DFT results

formula, symmetry, system, theory, remark, result, experiment
L12 Pt3Fe, Pm-3m, -, SCAN, not the ground state, magnetization M 1.17 μB per atom, "Pt3Fe (disordered fcc, Fm-3m): saturation moment per atom = 1 μB (disordered by cold working, low temperature)"
cubic LAO, -, +3% biaxial strain in the (110) plane, DFT-PBE, -, strain energy Es 24.05 meV/atom; mean biaxial stress (tension positive) 11.13 GPa, -
Al3Nb2Hf3, No. 193, -, DFT-PBEsol, -, E_form -0.33 eV/atom, -
VNbO4, No. 109, -1.5% uniaxial strain along [001], DFT-PBEsol, -, volume per atom 10.7 Å³ per atom, -
AlB5N6, No. 189, -1.5% uniaxial strain along [1-100], PET-MAD-S 1.6+D3(BJ) (machine-learned potential), -, volume per atom 9.5 Å³ per atom, -
MoWSe6, No. 99, -, DFT-HSE06, -, calculated band-gap energy 0.00 eV, -
rock salt lanthanum monotelluride, No. 225, +0.75% biaxial strain in the (110) plane, WC, -, DOS within ~0.2 eV of EF 0.676 states/eV per atom; average band velocity magnitude at EF 6.740 10⁵ m/s; strain energy Es 1.208 meV/atom; mean biaxial stress (tension positive) 0.711 GPa, -
L12 FePd3, -, -, revPBE, -, magnetization M 1.07 μB per atom, "saturation moment per atom = 1 μB (Cu3Au type, approximate value)"
indium nitride, No. 187, -, DFT (LDA), -, DOS within ~0.2 eV of EF 0.205 states/eV per atom; average band velocity magnitude at EF 4.025 10⁵ m/s; E − EWZ 517.6 meV/atom, -
YNbO4, P21/c, +2.4% biaxial strain in the (001) plane, PBE0@PBE, -, calculated band-gap energy 4.85 eV, unstrained YNbO4 (C2/c): band gap = 4.1 eV
wurtzite zinc oxide, No. 186, -, PET-MAD-S 1.6 (machine-learned potential), -, volume per atom 11.8 Å³ per atom, "volume = 11.90 Å³/atom (298 K, diffraction)"
Mg2Tb3Nd5Ni2, F-43m, -, DFT-PBE, -, volume per atom 27.9 Å³ per atom, -
PbZnTa2, No. 47, -, SCAN, doubtful: it includes the strain energy of another functional's geometry, E_form 0.42 eV/atom, -
Nb2SnNiO8, No. 12, +1% biaxial strain in the (001) plane, DFT-PBE, -, magnetization M 0.17 μB per atom, -
InCuAgPd, No. 156, -, optB86b-vdW, -, volume per atom 16.6 Å³ per atom, -
CuLiH2, No. 122, -, DFT-PBE, -, theoretical density 3.521 g/cm³; nearest-neighbor distance averaged over all atoms 1.728 Å; lattice constant a 4.265 Å; c 7.518 Å; shortest interatomic distance involving Cu 1.674 Å, -
Ta2ZrSi2Ge, No. 65, at 15 GPa, DFT-PBE, -, lattice constant a 3.605 Å; lattice parameter b 4.570 Å; c 11.33 Å; theoretical density 10.36 g/cm³; nearest-neighbor distance averaged over all atoms 2.581 Å, -
VMg4N4, No. 215, -1.2% biaxial strain in the (110) plane, DFT-PBEsol, -, DOS within ~0.2 eV of EF 0.330 states/eV per atom; spin polarization near the Fermi level 98.69 %; maximum atom-resolved spin moment 0.957 μ_B; strain energy Es 2.949 meV/atom; mean biaxial stress (tension positive) -3.191 GPa, -
NiCu2Ag, No. 216, on the lattice of AgCu2Al, DFT-PBE, -, DOS within ~0.2 eV of EF 0.494 states/eV per atom; average band velocity magnitude at EF 5.344 10⁵ m/s; maximum atom-resolved spin moment 0.000 μ_B, -
tantala, No. 139, at 10 GPa, HSE06@PBE, -, calculated band-gap energy 3.67 eV, Ta2O5 (phase not stated) at ambient pressure: band gap = 3.9 eV
VTiHf2O8, No. 8, -1.5% uniaxial strain along [001], DFT-PBEsol, doubtful, direction-averaged hole mass mh (harmonic mean) 5.869 m_e, -
Al2ZnSiO6, No. 164, at 1.5 GPa, HSE06@PBE, -, calculated band-gap energy 2.64 eV, -
W3MoS8, -, sheet, HSEsol, -, calculated band-gap energy 2.38 eV, -
CuSbF4, Cmmm, at 4 GPa, PET-MAD-S 1.6 (machine-learned potential), -, volume per atom 14.1 Å³ per atom, -
Pd3Pt3GeSi2, No. 189, +3.6% biaxial strain in the (0001) plane, RPBE, -, calculated band-gap energy 0.00 eV, -
Ti4WC5, No. 166, -, r2SCAN+rVV10, -, volume per atom 10.1 Å³ per atom, -
MoW2S5Se, No. 8, -1% uniaxial strain along [010], DFT-PBE, -, direction-averaged hole mass mh (harmonic mean) 0.688 m_e, -
indium niobate, No. 14, -, SevenNet-0 (machine-learned potential), -, volume per atom 11.7 Å³ per atom, InNbO4 (P2/c): volume = 11.96 Å³/atom (diffraction)
InBAsBi, No. 160, -, PET-MAD-S 1.6 (machine-learned potential), -, volume per atom 24.6 Å³ per atom, -
CoFeS2, No. 166, -, DFT (LDA), -, magnetization M 0.76 μB per atom, -
Sb4SeTe5, No. 166, -2.25% biaxial strain in the (001) plane, PET-OMat-S+D3(BJ) (machine-learned potential), -, volume per atom 30.4 Å³ per atom, -
AlCoCu2, No. 164, +1.5% uniaxial strain along [0001], DFT-PBEsol, -, magnetization M 0.00 μB per atom, -